When Lu2PBr2 (P-3m1) is calculated with r²SCAN+rVV10, from the optical spectrum, the Drude plasma energy ħω_p is 3.60 eV.
We ran r2SCAN on RaAu (Pm-3m, cubic) and found that its minimum plasma energy over polarizations is 5.41 eV, its flat-surface absorptance averaged over the solar spectrum is 45 %, its −ε_1/ε_2 at 633 nm is 0.62, its 633 nm reflectivity is 57 %, its light transmittance τ_v of a layer of thickness 10 nm under daylight illumination is 62 % and its ΔR between polarizations at 633 nm is 0 points.
Measurements on TeO2 (alpha, tetragonal paratellurite, P41212) find an electronic permittivity of 5.38 (single crystal, along c, 300 K, FT-IR reflectance). When gamma-tellurium dioxide (P212121, orthorhombic) is calculated with HSE06, the electronic part of the relative permittivity (ε_el) is 4.09, the minimum optical phonon frequency at q = 0 is 53 1/cm and the top of the phonon spectrum at Γ with the LO–TO correction applied is 849 1/cm.
When CaCu3Zn2 (P6/mmm) is calculated with r²SCAN, from the optical spectrum, the Drude plasma energy ħω_p is 7.03 eV.